DFT results

As measured, unstrained GeTe (R3m) has a Debye temperature of 166 K (calorimetric, from liquid-helium-range heat capacity). With PBEsol, we obtain for rhombohedral GeTe ((0001) in-plane biaxial strain of -2%) an elastic Debye temperature θD of 256.5 K.

As measured, B2Nb (P6/mmm) at ambient pressure has a Debye temperature of 701 K. Calculations on hexagonal B2Nb (at 6 gigapascals) with PBEsol yield an elastic Debye temperature θD of 908.5 K.

With PBEsol, we obtain for Si2GeSn (space group P-4m2) (-2% biaxial strain in the (001) plane) an elastic Debye temperature θD of 375.1 K.

With PET-OMAD-S (machine-learned potential), we obtain for cubic HI3Na4 (space group Pm-3m, cubic) an elastic Debye temperature θD of 185.4 K.

With PBE, we obtain for tetragonal InN2Sc (space group P-4m2, tetragonal) an elastic Debye temperature θD of 400.6 K.

Calculations on AlB2-type LuB2 (space group P6/mmm) with PBEsol yield an elastic Debye temperature θD of 633.7 K.

Calculations on tetragonal C2TaTi (space group P4/mmm, tetragonal) with PBEsol yield an elastic Debye temperature θD of 718.1 K.

With r2SCAN, we obtain for Ti2RuAl (space group P4/mmm) (on the lattice of Ti2RuCu) an elastic Debye temperature θD of 475.3 K.

With PBEsol, we obtain for trigonal Al2AsP (space group P3m1, trigonal) an elastic Debye temperature θD of 435.9 K.

Calculations on CdZnS2 (space group P-4m2) with PBEsol yield an elastic Debye temperature θD of 274.8 K.

Experiment gives Y (P63/mmc) at ambient pressure a Debye temperature of 214 K (298 K, calorimetric). With PBEsol, we obtain for hexagonal close-packed Y (at 2 gigapascals) an elastic Debye temperature θD of 248.7 K.

With PBEsol, we obtain for B11 AgTi an elastic Debye temperature θD of 314.3 K.

Experiment gives SiC (3C, F-43m) a Debye temperature of 1200 K (quoted as acoustic-phonon Debye temperature, approximate). Calculations on SiC (space group P-6m2) with PBEsol yield an elastic Debye temperature θD of 1064 K.

With LDA, we obtain for B2 CaPd an elastic Debye temperature θD of 243.4 K.

With PBEsol, we obtain for ZrNbC2 (space group P4/nmm) (2 + 2 superlattice) an elastic Debye temperature θD of 749.8 K.

In experiments on BrCu (F-43m), the Debye temperature is 207 K (300 K). With PBEsol, we obtain for hexagonal BrCu (space group P6_3mc, hexagonal) an elastic Debye temperature θD of 184.2 K.

Experimentally, BiLi (P4/mmm) has a Debye temperature of 133 K (calorimetric, T^3 term of low-temperature heat capacity in 1 kOe). With PBEsol, we obtain for tetragonal BiLi (space group P4/mmm, tetragonal) an elastic Debye temperature θD of 157.6 K.

Calculations on hexagonal B8Hf3Nb (space group P6/mmm, hexagonal) with PET-OMAD-S (machine-learned potential) yield an elastic Debye temperature θD of 685.8 K.

With PBEsol, we obtain for wurtzite GeSi ((0001) in-plane biaxial strain of +3.6%) an elastic Debye temperature θD of 428.7 K.

With PBEsol, we obtain for SiTiN2 (space group R-3m) an elastic Debye temperature θD of 1123 K.

Calculations on GaInBP3 (space group P3m1) with PBEsol yield an elastic Debye temperature θD of 414.6 K.

Calculations on calcite-type BLuO3 with PBEsol yield an elastic Debye temperature θD of 460.0 K.

Calculations on cubic AgPb3 (space group Pm-3m, cubic) with PET-OMAD-S (machine-learned potential) yield an elastic Debye temperature θD of 93.90 K.

Experimentally, unstrained ScB2 (AlB2 type, P6/mmm) has a Debye temperature of 790 K (calorimetric, corrected value from low-temperature heat capacity). Calculations on ScB2 (space group P6/mmm) (on the lattice of YB2) with PBEsol yield an elastic Debye temperature θD of 904.4 K.

With PBEsol, we obtain for TiAl3-type InPd3 an elastic Debye temperature θD of 286.1 K.

Experiment gives OZn (P63mc) a Debye temperature of 416 K (wurtzite, extrapolated to 0 K). Calculations on B4 OZn with PBEsol yield an elastic Debye temperature θD of 393.6 K.

Calculations on trigonal AlCuNi (space group P3m1, trigonal) with PBEsol yield an elastic Debye temperature θD of 425.4 K.

Calculations on BeHgS2 (space group R3m) with PBEsol yield an elastic Debye temperature θD of 274.3 K.

With r2SCAN, we obtain for TiNbN2 (space group P-6m2) an elastic Debye temperature θD of 785.1 K.

Calculations on Ga4P3As (space group R3m) with PBEsol yield an elastic Debye temperature θD of 404.7 K.

Calculations on VRuSi (space group F-43m) with PBEsol yield an elastic Debye temperature θD of 326.4 K.

When LuH2 (Fm-3m) is measured, the Debye temperature is 361 K. Calculations on fluorite-type LuH2 (space group Fm-3m) with PBE+D3(BJ) yield an elastic Debye temperature θD of 393.6 K.